Nb-Fe-Pd compound Nb₆FePd (Pm3̄)
functional: WC
volume: 16.4 Å³/atom

zinc phosphide ZnP₂ (Pna2₁), pressure: 5 GPa
functional: PET-MAD-S 1.6 (machine-learned potential)
volume: 18.5 Å³/atom
lab value: ZnP2 (P43212) at ambient pressure: volume = 19.82 Å³/atom (diffraction)

AgAlGeS₄ (I4̄), [001] axis strained uniaxially by -1%
functional: hybrid DFT (HSE06)
lowest photon energy hν with α ≥ 10 μm⁻¹: 3.596 eV
power reflection coefficient at 589 nm: 18.94 %
real refractive index (589 nm): 2.541
k (589 nm): 0.000
real refractive index (193 nm): 2.844
k (193 nm): 1.887

hafnium niobium oxide Hf₃NbO₈ (P4̄m2)
functional: DFT-LDA
remark: doubtful: it includes the strain energy of another functional's geometry
heat of formation: -3.58 eV atom⁻¹

tantalum vanadium tin selenide TaVSn₂Se₈ (P1̄)
functional: optB88-vdW
remark: doubtful: it includes the strain energy of another functional's geometry
heat of formation: -0.53 eV atom⁻¹

C₁₃H₁₁Br₂N₂Sb (Cm), +2% (001) biaxial strain
functional: DFT-LDA
remark: doubtful
direction-averaged hole mass m_h (harmonic mean): 7.246 mₑ

Mg₂BeCd₂HgS₆ (Pm)
functional: SCAN
direction-averaged hole mass m_h (harmonic mean): 0.527 mₑ

Nb8Ni3Au (C2/m)
functional: MACE-MPA-0 (machine-learned potential)
remark: without LO-TO splitting
highest-frequency Γ mode without LO–TO splitting: 223 cm-1

tantalum oxide Ta₂O₅ (Pnma), using the V₂O₅ cell parameters
functional: DFT (r2SCAN)
remark: doubtful: the result may have an error that comes from the set-up or the analysis
mean first-shell distance ⟨R⟩ for the Ta site: 1.902 Å

tantalum tin sulfide TaSn₃S₈ (P3̄m1), -1% (0001) biaxial strain
functional: OFR2
mean density of states in a window of roughly ±0.4 eV centred on E_F: 0.170 states/eV per atom

W-Mo-Ir-Rh compound WMoIrRh (Pmmm)
functional: PET-OMat-S (machine-learned potential)
remark: without LO-TO splitting
highest-frequency Γ mode without LO–TO splitting: 199 cm-1

La₄AlSbSe₂ (P2/m)
functional: DFT (PBEsol)
heat of formation: -1.31 eV atom⁻¹

lead tin oxide PbSnO₃ (R3̄)
functional: DFT (PBEsol)
K_0: 40 GPa

Mg2HfO4 (C2/m)
functional: DFT (PBEsol)
lowest photon energy hν with α ≥ 10 μm⁻¹: 5.069 eV
power reflection coefficient at 589 nm: 10.09 %
real refractive index (589 nm): 1.931
k (589 nm): 0.000
real refractive index (193 nm): 2.363
k (193 nm): 1.052

P₂Ir₂O₇ (Fd3̄m)
functional: DFT (r2SCAN)
volume: 10.6 Å³/atom

Pb₄Hg₂Se₅Te (P3̄m1)
functional: DFT (r2SCAN)
crystallographic density D_x: 8.600 g/cc
average nearest-neighbour interatomic distance: 3.026 Å
cell length a: 4.318 Å
lattice parameter c: 20.96 Å
average distance from the Hg site to its 6 nearest neighbors: 2.992 Å